Calculations on Ir3Fe (space group Cmmm) with r2SCAN yield a r2SCAN saturation magnetization μ_0M_s of 0.00 T.

Calculations on BeLiSb (space group P63mc) with r2SCAN yield a formation enthalpy of -0.33 eV atom⁻¹.

With r2SCAN+U, we obtain for MnNiLu2O6 (space group R3) a calculated density of 8.47 g/cm³ and a signed distance to the hull of all other phases (positive above) of 67 meV per atom.

With r2SCAN, we obtain for GaRbO2 (space group C2/c) a mean atomic volume of 19.3 A^3/atom.

Calculations on ScNa4O2F3 (space group R-3m) with r2SCAN yield a total magnetic moment per atom of 0.00 μB/atom.

With r2SCAN, we obtain for VNbO2 (space group R-3m) a calculated band gap Eg of 0.00 eV.

With r2SCAN, we obtain for NiPrTeO6 (space group P-31c) a formation enthalpy of -1.89 eV atom⁻¹.

With PBEsol, we obtain for PtBaSbH (space group P3m1) a calculated density of 8.53 g/cm³ and a DOS at EF of 0.42 per eV per atom.

With r2SCAN, we obtain for CsScC2O6 (space group R-3m) a shear elastic modulus of 28 GPa and an elastic modulus of 70 GPa.

Calculations on TaCd2LuO6 (space group R-3) with r2SCANh yield a mean atomic volume of 12.8 A^3/atom.

With r2SCAN, we obtain for ZnS2O7 (zinc disulfate) (space group C2) a formation enthalpy of -1.42 eV atom⁻¹.

Calculations on AgTlS (space group C2/m) with optB86b-vdW yield a calculated density of 7.57 g/cm³ and a signed distance to the hull of all other phases (positive above) of 28 meV per atom.

With r2SCAN, we obtain for U5CAs2S2 (space group C2/m) a calculated band gap Eg of 0.00 eV.

With r2SCAN, we obtain for SnKAs (space group P-43m) a calculated band gap Eg of 1.02 eV. Experimentally, SnKAs (P63mc) has a band gap of 0.65 eV (powder, diffuse reflectance).

Calculations on OsReDy2B4 (space group Pmc21) with PBE yield a mean atomic volume of 12.6 A^3/atom.

With r2SCAN, we obtain for SnMgK (space group P4/nmm) a calculated density of 3.02 g/cm³, a signed distance to the hull of all other phases (positive above) of 29 meV per atom, a cohesive energy of 2.20 eV atom⁻¹ and a DOS at EF of 0.66 per eV per atom.

Calculations on α-CaAlF5 (space group C2/c) with r2SCAN yield a total magnetic moment per atom of 0.00 μB/atom.

With r2SCAN, we obtain for GaLa2Ge2 (space group P4/mbm) a calculated density of 6.41 g/cm³, a cohesive energy of 4.49 eV atom⁻¹ and a DOS at EF of 0.49 per eV per atom.

With r2SCAN, we obtain for CsAu2As (space group Pnma) a mean atomic volume of 32.8 A^3/atom.

With HSE06, we obtain for TaSrTlO4 (space group Cmc21) a calculated direct gap Eg^dir of 2.79 eV, a calculated density of 8.21 g/cm³ and a signed distance to the hull of all other phases (positive above) of 60 meV per atom.

With r2SCAN, we obtain for CsRuF3 (space group Pm-3m) a total magnetic moment per atom of 0.00 μB/atom.

Calculations on ZrCuCsSe3 (space group Cmcm) with HSE06 yield a calculated direct gap Eg^dir of 1.08 eV, a calculated density of 5.34 g/cm³ and a signed distance to the hull of all other phases (positive above) of -66 meV per atom.

Calculations on PbBiF6 (space group Fm-3m) with r2SCAN yield a total magnetic moment per atom of 0.00 μB/atom.

With r2SCAN+rVV10, we obtain for Be4OF6 (space group C2) a calculated direct gap Eg^dir of 9.07 eV.